BaSrCl4 in P4/mmm, tetragonal by PBEsol -> a 4.992 Å, unit cell dimension c 7.107 Å, mass density 3.438 g/cm³, average distance from each atom to its closest neighbor 3.035 Å, shortest interatomic distance 3.020 Å
Na2BaMgP2O8 in P-3, trigonal by PBE -> a 5.352 Å, unit cell dimension c 7.069 Å, mass density 3.764 g/cm³, average distance from each atom to its closest neighbor 1.805 Å, mean interatomic distance between phosphorus and its 4 nearest neighbouring atoms 1.556 Å [observed: a = 5.304, c = 6.992 Å (diffraction)]
HfTi6N7 in I4/mmm, tetragonal by r²SCAN -> a 3.035 Å, unit cell dimension c 30.04 Å
MoSi2-type Hf2Cu in I4/mmm, tetragonal by LDA -> a 3.111 Å, unit cell dimension c 10.86 Å, mass density 13.29 g/cm³, average distance from each atom to its closest neighbor 2.772 Å, shortest interatomic distance 2.772 Å [observed: a = 3.17, c = 11.133 Å (MoSi2 type)]
Ga2O3, film with its surfaces parallel to the (0001) planes, thickness: approx. 9 Å by PBE -> a 5.063 Å, average distance from each atom to its closest neighbor 1.897 Å, geometric thickness (center to center of the outermost atoms) 6.949 Å
LiAg7 in Fm-3m, In substituting for Ag (next to 12 Ag), 3.57% In by LDA -> a 7.982 Å, ⟨d_NN⟩ (dopant site, 12-fold coordination) 2.844 Å, relative change in volume per atom 0.836 %
In in P63/mmc by PBE -> a 3.383 Å, unit cell dimension c 11.11 Å, mass density 6.925 g/cm³, average distance from each atom to its closest neighbor 3.383 Å, shortest interatomic distance 3.383 Å [observed: In (face-centred tetragonal, I4/mmm): density 7.31 g/cm³ (293 K)]
Nb2VN3 in P-6m2, hexagonal, Ta at the Nb position (Ta_Nb) (site 1 of 2), 8.33% Ta doping by r²SCAN -> a 2.892 Å, unit cell dimension c 16.79 Å, ⟨d_NN⟩ (dopant site, 6-fold coordination) 2.200 Å, relative change in volume per atom -0.003 %
eta2-AlCu in C2/m, monoclinic, In at the Al position (In_Al) (next to 6 Al and 6 Cu), 1 out of 15 by PBEsol -> a 12.06 Å, lattice parameter b 4.083 Å, unit cell dimension c 6.856 Å, ⟨d_NN⟩ (dopant site, 12-fold coordination) 2.763 Å, relative change in volume per atom 1.839 %
6R-CaSi2 in R-3m, rhombohedral, Ga at the Si position (Ga_Si) (site 1 of 2), 1 out of 16 by PBEsol -> a 3.871 Å, unit cell dimension c 29.80 Å, ⟨d_NN⟩ (dopant site, 3-fold coordination) 2.396 Å, relative change in volume per atom 0.746 %
FeCoB in Fmmm, orthorhombic by PBE -> a 4.185 Å, lattice parameter b 7.030 Å, unit cell dimension c 7.207 Å
cubic Hf3N4 in I-43d, cubic, C at the N position (C_N), 1 out of 16 by PBE -> a 6.721 Å, ⟨d_NN⟩ (dopant site, 9-fold coordination) 2.416 Å, relative change in volume per atom 0.431 %
InAlO3 in R32, rhombohedral by PBEsol -> a 5.189 Å, unit cell dimension c 13.61 Å
orthorhombic InS in Pnnm by PBEsol -> a 4.361 Å, lattice parameter b 10.66 Å, unit cell dimension c 3.942 Å, mass density 5.323 g/cm³, average distance from each atom to its closest neighbor 2.513 Å, mean interatomic distance between sulfur and its 3 nearest neighbouring atoms 2.551 Å [observed: a = 4.451, b = 10.65, c = 3.946 Å (orthorhombic, single crystal, 275 K, single-crystal X-ray diffraction, on the paper's own axes), density 5.18 g/cm³]
In2Ga4AsSb5 in Pm, Si substituting for In (next to 4 Sb), 1 in 4 by PBEsol -> a 7.523 Å, lattice parameter b 4.364 Å, unit cell dimension c 10.65 Å, ⟨d_NN⟩ (dopant site, 4-fold coordination) 2.608 Å, relative change in volume per atom -1.255 %
CoTe2 in Pnnm by PBEsol -> a 5.261 Å, lattice parameter b 6.190 Å, unit cell dimension c 3.861 Å, mass density 8.297 g/cm³, average distance from each atom to its closest neighbor 2.537 Å, shortest interatomic distance 2.537 Å [observed: a = 5.318, b = 6.319 Å (orthorhombic marcasite, single crystal, 293 K, Pnnm setting, single-crystal X-ray diffraction, on the paper's own axes), density 8 g/cm³ (marcasite, from X-ray cell)]
Sc3AlN4 in R-3m, rhombohedral, Cd at the Sc position (Cd_Sc) (site 1 of 2), 16.7% Cd doping by PBE -> a 3.157 Å, unit cell dimension c 30.80 Å, ⟨d_NN⟩ (dopant site, 6-fold coordination) 2.419 Å, relative change in volume per atom 2.827 %
PtCoO2 delafossite by r²SCAN -> a 2.824 Å, unit cell dimension c 17.84 Å, mass density 11.56 g/cm³, average distance from each atom to its closest neighbor 1.924 Å, shortest interatomic distance 1.898 Å [observed: a = 2.823, c = 17.808 Å (delafossite, hexagonal setting, powder XRD)]
CsCNS in Pnma, orthorhombic, B at the C position (B_C), 12.5% B doping by PBEsol -> a 7.931 Å, lattice parameter b 6.242 Å, unit cell dimension c 8.274 Å, average distance from the dopant site to its nearest neighbor 1.316 Å, relative change in volume per atom -0.074 %
Ti4NbAl2C3 in R3m by PBEsol -> a 3.061 Å, unit cell dimension c 48.27 Å
ZrNb3C4 in R-3m, rhombohedral by PBEsol -> a 3.182 Å, unit cell dimension c 31.20 Å
TiNiSi2 in P4/mmm, tetragonal by PBEsol -> a 3.771 Å, unit cell dimension c 3.496 Å
AuAgIn in F-43m, cubic by PBEsol -> a 6.374 Å, mass density 10.76 g/cm³, average distance from each atom to its closest neighbor 2.760 Å, shortest interatomic distance 2.760 Å
MnMoO4 in P2/c, monoclinic, Nb at the Mo position (Nb_Mo), 1 out of 4 by LDA (remark: not the ground state) -> a 4.446 Å, lattice parameter b 5.415 Å, unit cell dimension c 4.797 Å, ⟨d_NN⟩ (dopant site, 6-fold coordination) 1.981 Å, relative change in volume per atom 1.041 %
CdZnTe2 in P3m1, trigonal, As at the Te position (As_Te) (next to 3 Cd and 1 Zn), 25% As doping by PBE -> a 4.379 Å, unit cell dimension c 7.396 Å, ⟨d_NN⟩ (dopant site, 4-fold coordination) 2.623 Å, relative change in volume per atom -5.629 %
GaAlBi2 in P3m1, Si substituting for Ga, under +2% of biaxial strain in the (0001) plane, 25% Si by PBEsol -> a 4.560 Å, unit cell dimension c 7.233 Å, ⟨d_NN⟩ (dopant site, 4-fold coordination) 2.758 Å, relative change in volume per atom -0.777 %
In3Al3AsSb5 in Pmm2, orthorhombic by r²SCAN -> a 4.433 Å, lattice parameter b 4.448 Å, unit cell dimension c 18.86 Å
HfSnGe2O8 in I-4, tetragonal, Al at the Ge position (Al_Ge) (site 1 of 2), 1 out of 8 by PBE -> a 4.867 Å, unit cell dimension c 10.78 Å, ⟨d_NN⟩ (dopant site, 4-fold coordination) 1.821 Å, relative change in volume per atom -0.009 %
HfSnSe4, 2D sheet by PBEsol -> a 3.729 Å, lattice parameter b 6.614 Å, average distance from each atom to its closest neighbor 2.674 Å, geometric thickness (center to center of the outermost atoms) 3.171 Å, mean interatomic distance between selenium and its 3 nearest neighbouring atoms 2.693 Å
wurtzite AlN in P63mc, Mg substituting for Al, under -0.5% of biaxial strain in the (0001) plane, 1 in 18 by PBEsol -> a 3.098 Å, unit cell dimension c 5.040 Å, ⟨d_NN⟩ (dopant site, 4-fold coordination) 2.031 Å, relative change in volume per atom 0.827 %
SnSi2CGe2 in I-4m2 by PBEsol -> a 3.694 Å, unit cell dimension c 16.64 Å, mass density 4.856 g/cm³, average distance from each atom to its closest neighbor 2.245 Å, shortest interatomic distance 2.069 Å
MgZn5O6 in R3, rhombohedral, Ga at the Zn position (Ga_Zn) (site 2 of 3), 1 out of 10 by PBE -> a 5.708 Å, unit cell dimension c 15.93 Å, ⟨d_NN⟩ (dopant site, 4-fold coordination) 1.916 Å, relative change in volume per atom 1.017 %